formula	symmetry	system	measured	functional	volume [Å³/atom]
CdLu2S4	Fd-3m	-0.8% (001) biaxial strain	unstrained CdLu2S4 (Fd-3m): volume = 23.41 Å³/atom (diffraction)	DFT (r2SCAN)	24.1